triclinic In2ZnSSe3 [P1] by GGA-PBEsol -> atomic volume 25.7 Å3/atom
In3GaAlN5 [R3m], -1.5% biaxial strain in the (10-10) plane by GGA-PBEsol -> atomic volume 13.4 Å3/atom
trigonal Ag3RbTe2 [P-3m1], +0.8% biaxial strain parallel to (0001) by rMS-RPBEl -> atomic volume 41.1 Å3/atom [experiment: unstrained Ag3RbTe2 (C2/m): volume 28.47 Å³/atom (diffraction)]
tetragonal Pb3BaO4 [I4mm] by GGA-PBEsol (remark: doubtful: it relaxed to a cell whose proportions differ from the given one's by over 8%) -> atomic volume 20.4 Å3/atom
tetragonal RhIr2V [P4/mmm], +1% biaxial strain parallel to (110) by r²SCAN -> atomic volume 13.9 Å3/atom
Cu2ZnSnSe3S [Cm] by GGA-PBEsol -> atomic volume 21.8 Å3/atom
cubic InZnBa2 [Fm-3m] by GGA-PBEsol -> atomic volume 34.4 Å3/atom
hexagonal Ga2CuAgO4 [P-6m2] by MACE-MPA-0 (machine-learned potential) -> atomic volume 12.0 Å3/atom
monoclinic InBiS3 [P21/m], +0.8% biaxial strain parallel to (010) by GGA-PBEsol -> atomic volume 25.2 Å3/atom
CsK2RbAu2P2 [Pm], +2% biaxial strain in the (001) plane by r2SCAN+D3(BJ) -> atomic volume 30.4 Å3/atom
orthorhombic MoTa5 [Cmmm] by PET-OMAD-S (machine-learned potential) -> atomic volume 17.2 Å3/atom
orthorhombic GaAl3N2As2 [Cmm2] by PET-OMat-S (machine-learned potential) -> atomic volume 16.3 Å3/atom
Ti2MoC2 [Cm] by GGA-PBEsol -> atomic volume 11.4 Å3/atom
rhombohedral Sn4Se3Te [R-3m] by HISS -> atomic volume 28.2 Å3/atom
tetragonal In5P4As [I-4m2] by GGA-PBEsol -> atomic volume 25.9 Å3/atom
FeCo3B2 [Fmm2] by MACE-MPA-0 (machine-learned potential) -> atomic volume 8.7 Å3/atom